First-principles data

NbC (space group P6_3/mmc) by PBE → D_calc 7.753 g/cm³, average distance from each atom to its closest neighbor 2.241 angstrom, a-axis length 3.116 angstrom, c-axis length 5.343 angstrom, ⟨d⟩ from the C site to its 6 NNs 2.241 angstrom [measured: NbC (face-centred cubic, Fm-3m): density 7.8 g/cm³]
CuAuAg6In4 (space group Cm) by PBEsol → D_calc 10.58 g/cm³, average distance from each atom to its closest neighbor 2.848 angstrom, a-axis length 10.20 angstrom, b lattice parameter 9.531 angstrom, c-axis length 5.087 angstrom, lattice angle β of the conventional cell 119.8 deg
Pt2SSe3 (space group P-1) by PBE+D3(BJ) → D_calc 9.493 g/cm³, average distance from each atom to its closest neighbor 2.462 angstrom, a-axis length 6.069 angstrom, b lattice parameter 6.089 angstrom, c-axis length 7.441 angstrom
CaCu5O6 (space group P3m1) by PBE → D_calc 4.965 g/cm³, average distance from each atom to its closest neighbor 1.983 angstrom, a-axis length 3.307 angstrom, c-axis length 16.03 angstrom, ⟨d⟩ from the Ca site to its 4 NNs 2.174 angstrom
stannite Cu2ZnGeSe4 by PBEsol → D_calc 5.636 g/cm³, average distance from each atom to its closest neighbor 2.386 angstrom, a-axis length 5.558 angstrom, c-axis length 11.08 angstrom, ⟨d⟩ from the Se site to its 4 NNs 2.405 angstrom [measured: density 5.52 g/cm³ (stannite, X-ray), a = 5.611, c = 11.051 Å (295 K, X-ray powder diffraction)]
GaIn2PAs2 (space group P3m1) by PBEsol → D_calc 5.231 g/cm³, average distance from each atom to its closest neighbor 2.493 angstrom, a-axis length 4.155 angstrom, c-axis length 10.20 angstrom, ⟨d⟩ from the In site to its 4 NNs 2.582 angstrom
In3Bi (space group Fm-3m) by PBEsol → D_calc 8.351 g/cm³, average distance from each atom to its closest neighbor 3.294 angstrom, a-axis length 7.607 angstrom, ⟨d⟩ from the In site to its 8 NNs 3.294 angstrom
ZnN2O6 (space group Pa-3), -4.5% biaxial strain in the (110) plane by PBEsol → D_calc 3.125 g/cm³, average distance from each atom to its closest neighbor 1.347 angstrom, shortest N nearest-neighbour distance 1.254 angstrom, longest N bond length in the first coordination shell 1.261 angstrom, strain perpendicular to the (110) plane 4.864 %
Ba3Pb3P4S16 (space group C2/m) by PBEsol → D_calc 4.460 g/cm³, average distance from each atom to its closest neighbor 2.270 angstrom, a-axis length 19.93 angstrom, b lattice parameter 6.763 angstrom, c-axis length 10.99 angstrom, lattice angle β of the conventional cell 122.9 deg
GaNbCGe (space group R3m) by PBE → D_calc 5.901 g/cm³, average distance from each atom to its closest neighbor 2.162 angstrom, a-axis length 3.361 angstrom, c-axis length 21.34 angstrom, ⟨d⟩ from the Nb site to its 3 NNs 2.089 angstrom
Sc2B3N5 (space group C2) by PBEsol → D_calc 3.692 g/cm³, average distance from each atom to its closest neighbor 1.608 angstrom, a-axis length 7.490 angstrom, b lattice parameter 4.984 angstrom, c-axis length 5.199 angstrom, lattice angle β of the conventional cell 116.9 deg
YTaO4 (space group Cmmm) by PBE → D_calc 6.829 g/cm³, average distance from each atom to its closest neighbor 2.039 angstrom, a-axis length 6.963 angstrom, b lattice parameter 7.198 angstrom, c-axis length 3.239 angstrom, ⟨d⟩ from the Y site to its 6 NNs 2.254 angstrom [measured: YTaO4 (phase not stated): density 7.5 g/cm³ (Nb-activated phosphor)]
In6P5As (space group Cm) by PBE → D_calc 4.665 g/cm³, average distance from each atom to its closest neighbor 2.437 angstrom, a-axis length 14.27 angstrom, b lattice parameter 4.234 angstrom, c-axis length 12.03 angstrom, lattice angle β of the conventional cell 115.9 deg
PbSbO3 (space group Fm-3m) by PBEsol → D_calc 8.580 g/cm³, average distance from each atom to its closest neighbor 2.212 angstrom, a-axis length 8.357 angstrom, ⟨d⟩ from the Sb site to its 6 NNs 2.089 angstrom
Pb3Nb2O8 (space group C2) by PBEsol → D_calc 7.604 g/cm³, average distance from each atom to its closest neighbor 1.984 angstrom, a-axis length 9.870 angstrom, b lattice parameter 6.318 angstrom, c-axis length 7.596 angstrom, lattice angle β of the conventional cell 120.4 deg
Au3In2Ag (space group C2/m) by r2SCAN → D_calc 13.04 g/cm³, lattice angle β of the conventional cell 123.1 deg
GaAlNSb (space group Pmm2) by PBE → D_calc 5.091 g/cm³, average distance from each atom to its closest neighbor 2.160 angstrom, a-axis length 3.293 angstrom, b lattice parameter 4.027 angstrom, c-axis length 5.718 angstrom, ⟨d⟩ from the Sb site to its 4 NNs 2.723 angstrom
NiCu4Al5 (space group C2/m) by PBE → D_calc 5.364 g/cm³, average distance from each atom to its closest neighbor 2.456 angstrom, a-axis length 12.02 angstrom, b lattice parameter 4.055 angstrom, c-axis length 6.816 angstrom, lattice angle β of the conventional cell 123.5 deg
RuPt2NiSi2 (space group R-3m), at 20 GPa by LDA → D_calc 13.74 g/cm³, average distance from each atom to its closest neighbor 2.416 angstrom, shortest Ni nearest-neighbour distance 2.304 angstrom, longest Ni bond length in the first coordination shell 2.304 angstrom, relative change in volume ΔV/V0 -14.61 %
LuAl3C3 (space group P6_3/mmc) by r2SCAN → D_calc 5.721 g/cm³, average distance from each atom to its closest neighbor 2.082 angstrom, a-axis length 3.389 angstrom, c-axis length 17.04 angstrom, ⟨d⟩ from the Lu site to its 6 NNs 2.496 angstrom
NbZr3Se8 (space group Pmm2) by r2SCAN+D3(BJ) → D_calc 5.609 g/cm³, average distance from each atom to its closest neighbor 2.666 angstrom, a-axis length 3.633 angstrom, b lattice parameter 12.93 angstrom, c-axis length 6.293 angstrom, ⟨d⟩ from the Zr site to its 6 NNs 2.698 angstrom
CaCd2As2 (space group P-3m1) by PBEsol → D_calc 5.844 g/cm³, average distance from each atom to its closest neighbor 2.762 angstrom, a-axis length 4.379 angstrom, c-axis length 7.095 angstrom, ⟨d⟩ from the Ca site to its 6 NNs 3.027 angstrom [measured: density 5.74 g/cm³ (CaAl2Si2 type, X-ray density, X-ray diffraction), a = 4.391, c = 7.184 Å (CaAl2Si2 type, X-ray diffraction)]
PbSi6C5Ge2 (space group R3m) by PBEsol → D_calc 4.819 g/cm³, average distance from each atom to its closest neighbor 2.026 angstrom, a-axis length 3.216 angstrom, c-axis length 67.06 angstrom, ⟨d⟩ from the Pb site to its 4 NNs 2.171 angstrom
ScTaFeCo (space group P4mm) by PBE → D_calc 9.488 g/cm³, average distance from each atom to its closest neighbor 2.641 angstrom, a-axis length 3.073 angstrom, c-axis length 6.315 angstrom, ⟨d⟩ from the Fe site to its 14 NNs 2.860 angstrom